First-principles data

HSE03 run on SnSi5N8 (space group No. 6), neutral Va_N defect (site 4 of 8), 28 atoms per supercell finished: calculated energy gap between occupied and unoccupied states = 0.000 eV
DFT (PBEsol) run on Al3P2As (space group P3m1), (11-20) surface, 7.8 Å film finished: nearest-neighbor distance averaged over all atoms = 2.356 angstrom, extent of the slab's atomic coordinates along the surface normal = 6.580 angstrom, shortest interatomic contact = 2.327 angstrom
DFT (PBE) run on In5PAs4 (space group No. 160), (11-20) surface plane, 8.7-Å-thick slab finished: calculated minimum direct band gap = 0.860 eV
PBE+D3(BJ) run on SbBiSeTe2 (space group No. 160), 2D sheet, 1L (remark: doubtful) finished: IP = 5.1 eV
DFT (PBEsol) run on diaspore-type HGaO2 finished: calculated E_g = 3.6 eV; vs measured: HGaO2 (Pnma): band gap = 4.9 eV (nanostructure, UV-vis absorption)
r2SCAN meta-GGA run on Hf2CSi (space group Pmn21), Bi substituting for Si, 1 in 8 finished: density of states within about 0.4 eV of the Fermi energy = 0.423 states/eV per atom
DFT (PBE) run on InAlSc4N6 (space group No. 65) (remark: doubtful: the cell and its end members may not have kept one structure) finished: mixing energy relative to Sc2InN3 and Sc2AlN3 in the I4/mmm structure = 21.38 meV per atom
DFT (PBEsol) run on In2NAs (space group No. 156), (11-20) surface plane, 5.8-Å-thick slab finished: surface energy = 0.5 J m⁻²
DFT (PBE) run on delta′-NbN (space group P63/mmc), Ta substituting for Nb, 1 in 18 finished: substitution energy = 0.2 eV
DFT (PBE) run on NbYO4 (space group No. 13), (001) surface plane, 7.9-Å-thick slab finished: electron affinity χ = 3.7 eV
r2SCAN meta-GGA run on LiSr3SbO6 (space group R-3c), neutral Sr vacancy, 44-atom cell finished: total spin magnetic moment of the cell = 2 μB, maximum atom-resolved spin moment = 0.144 μB
DFT (PBEsol) run on PbSn3Se4 (space group No. 221) finished: cell length a = 5.994 angstrom
PBE+D3(BJ) run on In2TeSe (space group No. 8) finished: calculated minimum direct band gap = 0.210 eV
SevenNet-0 (machine-learned potential) run on Sn3Si5 (space group No. 146) finished: ΔH_f = 0.3 eV per atom
DFT (PBEsol) run on ZrHfS4 (space group No. 14), (010) surface plane, 9.4-Å-thick slab finished: calculated E_g = 0.7 eV
DFT (PBEsol) run on AlB2-type NbB2 (space group P6/mmm), neutral B interstitial, 24-atom cell, Nb-rich finished: defect formation enthalpy ΔH_f = 7.3 eV
DFT (PBE) run on ZnSiN2 (space group P3m1), (11-20) surface, 9.2 Å film finished: IP = 5.1 eV
SevenNet-0 (machine-learned potential) run on CuMgZnGaS4 (space group I-4) finished: shear modulus (VRH average) = 26.46 GPa, Hill Young's modulus E_H = 69.97 GPa, highest phonon frequency at q = 0 for the cell used in the calculation = 323.7 1/cm, mixing energy relative to CuZn2GaS4 and CuMg2GaS4 in the I-42m structure = 1.055 meV per atom
DFT (PBE) run on Al3GaO6 (space group No. 146), neutral Va_Al defect (site 2 of 3), 40 atoms per supercell finished: maximum atom-resolved spin moment = 0.353 μB
WC run on Sb4Se3Te3 (space group No. 12), (010) surface plane, 4.2-Å-thick slab finished: IP = 4.9 eV
HSE06 hybrid DFT run on Si-I, (111) surface plane, slab thickness 9.4 Å, H-passivated finished: IP = 5.2 eV
DFT (PBEsol) run on A15 AuTi3, neutral Va_Ti defect, in the titanium-rich limit, using a cell of 32 atoms finished: defect formation enthalpy ΔH_f = 2.7 eV
DFT (PBEsol) run on PdCd3, (111) film, about 7 Å thick, with Ag for the outermost Cd finished: work function Φ = 4.7 eV
WC run on WSiC2 (space group No. 156), In_W defect (site 2 of 2), dopant: In, 25% finished: density of states within about 0.4 eV of the Fermi energy = 0.288 states/eV per atom
HSEsol run on Hg2SeTe (space group No. 160), (11-20) surface plane, 9.0-Å-thick slab finished: electron affinity χ = 4.4 eV
DFT (PBE) run on antifluorite Na2S, (111) surface plane, 15.1-Å-thick slab finished: IP = 4.0 eV
DFT (PBEsol) run on HfBaS3 (space group No. 156), (11-20) surface plane, 4.4-Å-thick slab finished: electron affinity χ = 2.6 eV
DFT (PBE) run on α-GaN, (10-10) surface plane, 11.2-Å-thick slab finished: surface energy = 1.6 J m⁻²
optB88-vdW run on HgPt3 (space group No. 221), (111) surface plane, 9.2-Å-thick slab finished: calculated E_g = 0.0 eV
PBE+D3(BJ) run on ReMo2S3Se3 (space group No. 8), 2D sheet, 1L finished: cleavage energy = 0.6 J m⁻²
r2SCAN meta-GGA run on zinc blende TaC, (110) surface plane, 6.8-Å-thick slab finished: electron affinity χ = 4.0 eV
RPBE run on delafossite CuInO2 (space group R-3m), (10-10) surface, 5.8 Å film finished: work function Φ = 5.4 eV